compound & symmetry & case & lab value & method & remark & result \\
\hline
ordered Si$_{2.5}$Ge$_{0.5}$N$_4$ & Pm & ε$_{biax}$ = +1.5% in the (001) plane & - & GFN1-xTB (tight binding) & - & directional harmonic mean hole mass ⟨1/m$_h$*⟩⁻¹ 1.816 m0; E$_{strained}$ − E$_{unstrained}$ 5.110 meV/atom; mean biaxial stress (tension positive) 4.661 GPa \\
Bi$_2$RuBa & I4/mmm & - & - & r2SCAN & doubtful & N(E) within ~0.2 eV of E$_F$ 0.417 states/eV per atom \\
SnTiCu & P6$_3$mc & - & - & RPBE & doubtful & N(E) within ~0.2 eV of E$_F$ 0.538 states/eV per atom \\
ordered Ge$_{0.25}$Si$_{0.75}$O$_2$ & C2 & under uniaxial strain of +2.4% in the [010] direction & - & SevenNet-l3i5+D3(BJ) (machine-learned potential) & - & E$_{strained}$ − E$_{unstrained}$ 1.259 meV/atom; tension-positive uniaxial stress 1.201 GPa \\
CoNiIn5Sn & P4mm & at 1.5 GPa & - & PBEsol & - & volume 20 Å³ per atom \\
BiTe (bismuth monotelluride) & R-3m & +2.25% equibiaxial strain in (0001), other strain components zero & - & PBEsol & - & mean nearest-neighbor separation 3.251 Å; d$_{min}$(Te–first shell) 3.251 Å; maximum first-shell bond length around tellurium 3.251 Å \\
ordered In$_{0.25}$Ga$_{0.75}$Te & P3m1 & at the lattice parameters of InGa$_3$Se$_4$ & - & PBE+D3(BJ) & without LO-TO splitting & ω$_{max}$(Γ) 320 cm⁻¹ \\
Co$_3$TeO$_6$ (cobalt orthotellurate) & R3 & - & ordered moment 2.87 μB (for Co, 1.5 K, neutron powder diffraction) & LDA+U & not the ground state & highest spin magnetic moment among all atomic sites 2.663 Bohr magnetons \\